Calculated properties

With DFT-HSE06, we obtain for t-Te (lattice parameters and atomic positions from r2SCAN+rVV10) a theoretical band gap E_g of 0.57 eV. In the lab, Te (P3121) shows a band gap of 0.33 eV (298 K). With DFT-HSE06, we obtain for columbite CaNb2O6 (single point on the r2SCAN geometry) a theoretical band gap E_g of 5.34 eV. With HISS, we obtain for sulvanite Cu3NbS4 in P-43m (on the r2SCAN structure) a theoretical band gap E_g of 2.95 eV. With DFT-HSE06, we obtain for K2FeGe3Se8 in P21 a theoretical band gap E_g of 2.33 eV. In experiments on it, the band gap is 1.95 eV (monoclinic). With DD-r²SCANH with spin-orbit coupling, we obtain for K2AgIn3Se6 in C2/c (on the r2SCAN+rVV10 structure) a theoretical band gap E_g of 2.57 eV. With DFT-HSE06, we obtain for chalcopyrite CuGaTe2 in I-42d (lattice parameters and atomic positions from r2SCAN+rVV10) a theoretical band gap E_g of 1.39 eV. As measured, CuGaTe2 (I-42d) has a band gap of 1.2 eV (chalcopyrite, 300 K). With PBE+D3, we obtain for Tb4GaSbS9 in Aea2 (remark: 4f levels left out) a theoretical band gap E_g of 2.17 eV. Measurements on it find a band gap of 2.44 eV (orthorhombic). Calculations on chalcopyrite AgGaSe2 (single point on the r2SCAN geometry) with HISS yield a theoretical band gap E_g of 1.83 eV. Experiment gives it a band gap of 1.83 eV (direct). With DD-RSH-CAM with spin-orbit coupling, we obtain for HgIn2Se4 in I-4 (lattice parameters and atomic positions from r2SCAN+rVV10) a theoretical band gap E_g of 1.61 eV. As measured, it has a band gap of 1.58 eV (experimental column of Table 2). Calculations on Ta3N5 in Cmcm (on the r2SCAN structure) with HSE06 with spin-orbit coupling yield a theoretical band gap E_g of 2.28 eV. With PBE0, we obtain for Cd2SnO4 in Pbam (on the r2SCAN structure) a theoretical band gap E_g of 2.74 eV. With HISS, we obtain for Nd3Ga3Ge2O10S3 in P-62c (single point on the r2SCAN geometry) (remark: 4f levels left out) a theoretical band gap E_g of 5.31 eV. Calculations on K2Mn(SO4)2·2H2O in P-1 with HSEsol yield a theoretical band gap E_g of 5.71 eV. Calculations on orthorhombic PdSe2 in Pbca (single point on the r2SCAN geometry) with G0W0@PBE yield a theoretical band gap E_g of 0.75 eV. Experimentally, it has a band gap of 0.4 eV (orthorhombic, polycrystal, thermal gap, p-type). With r²SCANh, we obtain for rhombohedral CsGeBr3 in R3m a theoretical band gap E_g of 2.18 eV. With OFR2, we obtain for pyrite-type NiSe2 in Pa-3 a theoretical band gap E_g of 0.00 eV. With mBJ, we obtain for CuN3 in I41/a (single point on the r2SCAN geometry) a theoretical band gap E_g of 1.53 eV. In the lab, it shows a band gap of 4.17 eV. Calculations on TlInP2Se6 in P-1 with r²SCAN0 yield a theoretical band gap E_g of 3.26 eV. Calculations on Na2Be4(B2O5)(BO3)2 in P1 with B3LYP yield a theoretical band gap E_g of 7.07 eV. Calculations on orthorhombic perovskite TbScO3 with optB86b-vdW (remark: 4f levels left out) yield a theoretical band gap E_g of 4.50 eV. Measurements on TbScO3 (Pnma) find a band gap of 5.61 eV (film, ellipsometry). Calculations on Heusler Ru2TiSn in Fm-3m with HSE06+D3 yield a theoretical band gap E_g of 0.68 eV. Calculations on B1 MnO (cell and ions relaxed in r2SCAN+U) with r²SCANh yield a theoretical band gap E_g of 2.67 eV. In experiments on it, the band gap is 3.6 eV (manganosite). Calculations on KVO3 in Pbcm with HSEsol yield a theoretical band gap E_g of 4.80 eV. Measurements on it find a band gap of 3.1 eV (powder, 295 K, diffuse reflectance). With vdW-DF2, we obtain for 1T-HfTe2 in P-3m1 a theoretical band gap E_g of 0.00 eV.